First-principles data

PBE gives Ca2MgPbGe2 (P-4m2) (-2.4% biaxial strain parallel to (110)) an E(ε) − E(0) of 8.704 meV atom⁻¹ and an average in-plane normal stress (+ tensile, − compressive) of -2.066 GPa.
SevenNet-l3i5 (machine-learned potential) predicts that HfNbTi2O8 (Cm) (+1.5% biaxial strain parallel to (001)) has a cell volume per atom of 13.7 A^3/atom.
HSE06@PBE predicts that ordered MoSe0.25Te1.75 (P3m1) ([1-100] axis strained uniaxially by +0.5%) has a calculated direct band gap of 1.092 eV.
MACE-MPA-0 (machine-learned potential) predicts that Zr2NbCN2 (Cm) (Cm-ordered, unlike-pair fraction 44%) has a cell volume per atom of 12.9 A^3/atom.
MACE-MPA-0+D3(BJ) (machine-learned potential) predicts that HfSSe (P3m1) has a minimum optical phonon frequency ω_min at the Γ point (imaginary modes negative) of 127.4 cm-1.
Stillinger-Weber (force field) predicts that Cd3ZnTe2Se2 (Cmm2) (+0.75% uniaxial strain along [010]) has an E(ε) − E(0) of 0.341 meV atom⁻¹ and a uniaxial tensile stress (negative in compression) of 0.493 GPa.
In the lab, Li2MnO2 (P-3m1) shows a volume of 9.38 Å³/atom (diffraction). MACE-MPA-0 (machine-learned potential) gives 1T-Li2MnO2 a cell volume per atom of 9.7 A^3/atom.
r2SCAN predicts that rutile tantalum(IV) oxide (P4_2/mnm) has a density of states within about 0.2 eV of the Fermi energy of 0.391 states/eV per atom.
When Bi (phase not stated) is measured, the band gap is 0.8 eV (monolayer, planar honeycomb bonded to SiC(0001), topologically nontrivial gap). r2SCAN gives simple cubic elemental bismuth (Pm-3m starting model) a calculated bandgap energy of 0.00 eV.
PBEsol predicts that TiP (Fm-3m) has a density of states within about 0.2 eV of the Fermi energy of 0.625 states/eV per atom, a ⟨vF⟩ of 5.241 10⁵ m/s, a Voigt–Reuss–Hill shear modulus of 88.57 GPa, a Hill Young's modulus EH of 221.5 GPa, an elastic constant C11 of 361.4 GPa and an elastic constant C12 of 40.99 GPa.
LDA gives Pb3Sn2CdS6 (P4mm) (P = 0.5 GPa) a calculated bandgap energy of 0.00 eV.
PBEsol gives HfZrNb2O8 (Pm) a lattice parameter a of 5.348 Å, a b-axis lattice constant of 3.279 Å, a c-axis lattice parameter of 7.809 Å, a density of 7.396 g/cm^3, a mean nearest-neighbour (NN) spacing of 2.065 Å and a ∠(a, c) of the conventional cell of 106.9 deg.
GFN1-xTB (tight binding) predicts that Si5GeN8 (Cc) (-2.4% uniaxial strain along [100]) has a calculated direct band gap of 4.159 eV.
r2SCAN gives InAlO3 (P63/mmc) (+1.5% biaxial strain in the (0001) plane) a perpendicular strain ε⊥ along the (0001) normal of -1.312 %.
PW91 gives YBCO (YBa2Cu3O7) (+1.5% shear strain between [010] and [100]) a density of states within about 0.4 eV of the Fermi energy of 0.334 states/eV per atom.
SevenNet-l3i5 (machine-learned potential) predicts that In6ClBr5 (C2/m) has an enthalpy of formation of -0.71 eV/atom.
r2SCAN predicts that Co5B3O9F (Cm) has a maximum local spin moment of 2.730 μ_B.
PBE predicts that CaCdHg6S8 (P-42m) (P = 2 GPa) has a lattice parameter a of 5.951 Å, a c-axis lattice parameter of 11.93 Å, a density of 6.340 g/cm^3, a mean nearest-neighbour (NN) spacing of 2.566 Å, a minimum distance from Ca to its nearest neighbors of 2.683 Å and a longest Ca–neighbour distance in the first coordination sphere of 2.683 Å.
Experiment gives NiFe (P4/mmm) a volume of 11.49 Å³/atom (diffraction). PBE gives tetrataenite (NiFe) a cell volume per atom of 11.4 A^3/atom.
WC predicts that WCrSi4 (Cmmm) (+1.6% biaxial strain in the (001) plane, other dimensions held) has a density of states within about 0.2 eV of the Fermi energy of 0.116 states/eV per atom.
PBEsol gives GeZrCSn (P3m1) a cell volume per atom of 19.5 A^3/atom.
PBEsol predicts that HfGe2Si3N8 (C2) has a Voigt–Reuss–Hill shear modulus of 92.53 GPa, a Hill Young's modulus EH of 238.0 GPa, a VRH Poisson's ratio of 0.286, a polycrystalline longitudinal elastic wave velocity vl of 7.380 km/s and an aggregate shear-wave velocity VS of 4.040 km/s.
PBE predicts that CdSnSiGeO7 (P1) has a longest O–neighbour distance in the first coordination sphere of 1.784 Å.
PBEsol predicts that Zr4CN2 (I4/mmm) (remark: doubtful) has an enthalpy of formation of -1.43 eV/atom.